Computed values

We ran DFT (r2SCAN) on TiTa2O7 (Ima2) and found that its V/N is 11.6 Å3/atom. When Tl2GeO3 (Cmce) is calculated with DFT (r2SCAN), the V/N is 19.0 Å3/atom. We ran hybrid DFT (HSE06) on strontium aluminum tantalum oxide (SrAlTaO$_{5}$) (C2/c) and found that its V/N is 13.3 Å3/atom. When barium hafnium selenide (Ba$_{2}$HfSe$_{4}$) (P4$_{2}$/ncm) is calculated with DFT (r2SCAN), the V/N is 31.3 Å3/atom. When yttrium ruthenium telluride (Y$_{5}$Ru$_{4}$Te$_{5}$) (P4/n) is calculated with r²SCAN+rVV10, the V/N is 22.9 Å3/atom. We ran r²SCAN+rVV10 on francium thorium arsenide (FrTh$_{2}$As$_{3}$) (P-6m2) and found that its V/N is 33.4 Å3/atom. We ran DFT (r2SCAN) on SnSc$_{2}$Y$_{2}$SiO (P4/nmm) and found that its V/N is 20.9 Å3/atom. We ran r²SCAN+rVV10 on wurtzite AgBr and found that its V/N is 29.8 Å3/atom. Experimentally, AgBr (Fm-3m) has a volume of 24.04 Å³/atom (diffraction).